CsMg3ZnPAs2 (Pmm2)
functional: sX-LDA
calculated electronic band gap: 1.43 eV

HfSn3S4Se4 (Pm)
functional: r2SCAN+rVV10
mass density: 5.472 g/cc
mean nearest-neighbour (NN) spacing: 2.604 Å
a: 6.501 Å
lattice constant b: 3.727 Å
c lattice constant: 12.26 Å
β angle of the conventional unit cell: 90.42 deg

Zr3Co3Zn2Hg (Amm2), -1.5% biaxial strain in the (001) plane
functional: SevenNet-l3i5 (machine-learned potential)
average volume per atom: 16.2 Å³ per atom

CoCu3Al3 (R3m)
functional: PET-OMat-S (machine-learned potential)
remark: without LO-TO splitting
highest Γ-point phonon frequency: 339 cm^-1

GeZrO3 (P4mm)
functional: sX-LDA
calculated smallest direct gap: 3.348 eV
median optical excitation energy: 7.637 eV

Ba3SrTa2O9 (P63/m), +2.4% biaxial strain in the (0001) plane
functional: SevenNet-l3i5 (machine-learned potential)
E(ε) − E(0): 9.301 meV/atom
mean in-plane normal stress in the tension-positive convention: 3.539 GPa

CsNa2AsSe4 (I-42m)
functional: HSE06
calculated smallest direct gap: 2.445 eV
hole effective mass (harmonic mean over directions): 1.541 m₀

CsY5S8 (C2/m), (001) in-plane biaxial strain of -2.4%
functional: HSE06
calculated smallest direct gap: 3.138 eV

Na9NTe3 (Pm-3m)
functional: HLE17
remark: doubtful
hole effective mass (harmonic mean over directions): 2.000 m₀

AgNi2AsO6 (R3), non-spin-polarized
functional: PBEsol
density of electronic states g(E) within roughly 0.2 eV on either side of the Fermi level: 0.881 states/eV per atom
E − E(FM start): 124.7 meV per Ni atom

ZrSe2O6 (P-3m1)
functional: rev-vdW-DF2
E_form: -1.75 eV/atom
experiment: ZrSe2O6 (phase not stated): formation enthalpy -1609.5 kJ/mol (298.15 K, HF solution calorimetry)

YAgO3 (R-3c)
functional: PBEsol
average volume per atom: 12.3 Å³ per atom

CrCo5 (P4/mmm)
functional: MACE-MPA-0 (machine-learned potential)
average volume per atom: 10.8 Å³ per atom

C10H8I2N2Pt (C2/c)
functional: HSE06+D3(BJ)
calculated electronic band gap: 2.51 eV

TiAl3-type VPt3, (100) in-plane biaxial strain of -1.5%
functional: PBEsol
density of electronic states g(E) within roughly 0.2 eV on either side of the Fermi level: 0.940 states/eV per atom
mean Fermi speed: 3.011 10⁵ m/s
spin polarization near E_F: 21.01 %
maximum local spin moment: 0.353 μ_B
E(ε) − E(0): 7.246 meV/atom
mean in-plane normal stress in the tension-positive convention: -5.372 GPa
experiment: unstrained VPt3 (phase not stated): ordered moment 1 μB (for V, 1.7 K, atomically ordered)

AgCuAlInSe4 (I-4)
functional: HSE06
average volume per atom: 24.8 Å³ per atom

CaCoPtSi2 (I-4m2)
functional: PBEsol
elastic stiffness constant C13: 110.1 GPa
elastic stiffness constant C33: 217.2 GPa
elastic stiffness constant C44: 84.17 GPa
maximum local spin moment: 0.263 μ_B
ν_H: 0.276
v_L (polycrystal): 5.256 km s⁻¹

fcc Fe (Fm-3m), -1.5% uniaxial strain along [110], other dimensions held
functional: r2SCAN
density of electronic states g(E) within roughly 0.2 eV on either side of the Fermi level: 0.826 states/eV per atom
mean Fermi speed: 4.269 10⁵ m/s
spin polarization near E_F: -68.76 %
maximum local spin moment: 2.841 μ_B
E(ε) − E(0): 1.767 meV/atom
tension-positive uniaxial stress: -2.839 GPa
experiment: unstrained Fe (γ (fcc), Fm-3m): ordered moment 0.7 μB (for Fe, approximate, metastable γ-Fe at low temperature)

Ni10HgAu (C2/m)
functional: r2SCAN
density of electronic states g(E) within roughly 0.4 eV on either side of the Fermi level: 1.045 states/eV per atom
spin polarization near E_F: -68.96 %
maximum local spin moment: 0.758 μ_B

RbCO (I4/mmm)
functional: r2SCAN
median optical excitation energy: 9.354 eV

Cd2SnSSe2 (P-3m1), in the Pb2SnSSe2 lattice
functional: r2SCAN
calculated electronic band gap: 0.26 eV

SrCd2P2 (P-3m1)
functional: TPSS
calculated smallest direct gap: 0.891 eV
experiment: band gap 1.29 eV (a direct gap, at 298 K, by photoluminescence, on a powder)

D019 MoCo3 (P63/mmc), -2% uniaxial strain along [1-100]
functional: PBEsol+DMFT
largest screened d-shell local moment in the paramagnetic phase: 0.241 μ_B
max. instantaneous d moment: 1.761 μ_B
quasi-particle mass in units of the bare band mass: 1.520

KTlO (C2/m), -0.8% uniaxial strain along [100]
functional: evGW@r2SCAN
calculated electronic band gap: 2.54 eV

α-calcium fluoride
functional: GLLB-SC
calculated smallest direct gap: 13.13 eV
experiment: smallest direct gap 12.1 eV (far-UV reflectance)

SrCo3 (R-3m)
functional: r2SCAN
average volume per atom: 19.1 Å³ per atom

Ru5Si3 (Cmmm), in the Co5Si3 lattice
functional: PBEsol
density of electronic states g(E) within roughly 0.2 eV on either side of the Fermi level: 0.927 states/eV per atom

WRu3CoSi5 (P4mm), (001) in-plane biaxial strain of -2.4%
functional: mBEEF
calculated electronic band gap: 0.00 eV

stannite CZGSe (I-42m)
functional: PET-OMat-S (machine-learned potential)
average volume per atom: 22.5 Å³ per atom
experiment: volume 21.73 Å³/atom (diffraction)

GaB3N4 (Imm2)
functional: r2SCAN+D3(BJ)
mass density: 3.148 g/cc
mean nearest-neighbour (NN) spacing: 1.501 Å
a: 2.645 Å
lattice constant b: 13.31 Å
c lattice constant: 4.741 Å
average nearest-neighbor distance at the 3-coordinate Ga site: 1.703 Å

Cr3Co (Pm-3n)
functional: LDA
magnetic moment per atom: 0.12 μB/atom

La2Zr2S7 (Fd-3m)
functional: SevenNet-0 (machine-learned potential)
v_L (polycrystal): 5.065 km s⁻¹
polycrystalline shear wave velocity: 2.416 km s⁻¹
elastic Debye temperature θ_D: 276.5 K